First-principles data

L12 YIn3 | MACE-MPA-0 (machine-learned potential) | incompressibility 55 GPa
LaYTi2Se6 [Fm-3m] | SevenNet-0 (machine-learned potential) | cell volume per atom 24.0 Å^3/atom
KMgYN2 [P-4m2], at 2 GPa | LDA | hole eff. mass (directional harmonic avg.) 2.222 m_0
NaI (sodium iodide) [Fm-3m] | HSE06@PBE | calculated minimum direct band gap 4.578 eV; vs lab value: band gap = 5.9 eV (at an uncertain temperature)
Pb2CGe [P3m1] | r²SCAN | electronic DOS in a window of about ±0.2 eV centered on the Fermi energy 0.280 states/eV per atom
InGa5As3Sb3 [Cm], +4.5% shear strain between [100] and [010] | SevenNet-0 (machine-learned potential) | strain energy per atom 2.948 meV/atom | shear stress τ 0.755 GPa
tetragonal perovskite lead titanium oxide, +2% biaxial strain in the (110) plane | PET-MAD-S 1.6 (machine-learned potential) | strain energy per atom 5.614 meV/atom | mean biaxial stress (tension positive) 3.319 GPa
In3GaO6 [R3], -0.8% biaxial strain in the (10-10) plane | PBEsol | strain energy per atom 1.389 meV/atom | mean biaxial stress (tension positive) -2.070 GPa
Mo2SSe3 [P-3m1] | r2SCAN+rVV10 | hole eff. mass (directional harmonic avg.) 0.996 m_0
ScSe (scandium monoselenide) [P-3m1] | LDA | electronic DOS in a window of about ±0.4 eV centered on the Fermi energy 0.475 states/eV per atom
GaP (gallium(III) phosphide), atomically thin sheet | HSE06 | calculated minimum direct band gap 3.083 eV
LaYNb2O8 [C2], +4.5% biaxial strain in the (010) plane | WC | hole eff. mass (directional harmonic avg.) 1.727 m_0